Simulation summary

monoclinic ordered GeS0.5Se0.5 (P2_1/m, #11) was studied in GLLB-SC, where its harmonic mean of the directional hole effective masses equals 0.529 m_e.
rock-salt BaSe (Fm-3m, #225) (under uniaxial strain of +1.2% in the [111] direction) was studied in PBEsol (remark: without LO-TO splitting), where its top zone-centre optical mode equals 107 cm^-1. Measurements on unstrained BaSe (Fm-3m) find a highest zone-centre phonon of 100 cm⁻¹ (infrared reflection TO mode).
Within PET-MAD-S 1.6+D3(BJ) (machine-learned potential), BiPSeTe2 (R3m) is found to have a minimum optical phonon frequency ω_min at the Γ point (imaginary modes negative) of -28.93 cm^-1.
tetragonal NbPtAl2 (I-4m2, #119) was studied in revPBE, where its cell volume per atom equals 16.1 Å³ per atom.
trigonal SnSi2Ge3 (P3m1, #156) was studied in r2SCAN+rVV10 (remark: doubtful: so small a gap may close between the k-points), where its computed E_gap equals 0.07 eV.
monoclinic WTiV2O8 (Pm, #6) was studied in PBE, where its magnetic moment per atom equals 0.27 Bohr magnetons per atom.
Within LDA, zircon-type YAsO4 (+1.6% strain along [100], no Poisson relaxation) is found to have a computed E_gap of 3.49 eV.
LiAgMn2O4 (P2/m) (spins ferromagnetic) was studied in WC, where its maximum site-projected spin moment equals 3.316 μB.
Within HSE06, a sheet of YI3 (on the lattice of SbI3) is found to have a computed E_gap of 4.12 eV.
ZnHfSi2O7 (C2) was studied in MACE-MPA-0 (machine-learned potential), where its cell volume per atom equals 11.9 Å³ per atom.
cubic LiAg2Ga (Fm-3m, #225) was studied in PET-MAD-S 1.6 (machine-learned potential), where its GH equals 28.31 GPa, its Hill-averaged Young's modulus equals 75.33 GPa, its elastic tensor component C11 equals 87.44 GPa, its elastic tensor component C12 equals 67.36 GPa, its elastic tensor component C44 equals 54.86 GPa and its Poisson's ratio (Hill) equals 0.331.
Within PBEsol, a sheet of TaWS4 (-0.75% uniaxial strain in its plane, at right angles to a shortest lattice vector) is found to have a work function Φ of 5.86 eV.
orthorhombic K2BaSi4 (Ima2, #46) (under uniaxial strain of +1.6% in the [010] direction) was studied in PBE, where its cell volume per atom equals 31.0 Å³ per atom.
ZnSiN2 (P3m1) was studied in PET-OMat-S (machine-learned potential), where its cell volume per atom equals 10.8 Å³ per atom.
Within PBE+U, rhombohedral Li2V3SeO8 (R-3m, #166) is found to have a maximum site-projected spin moment of 1.780 μB.
In2GaAlS6 (P-6m2) was studied in PBE, where its computed E_gap equals 0.39 eV.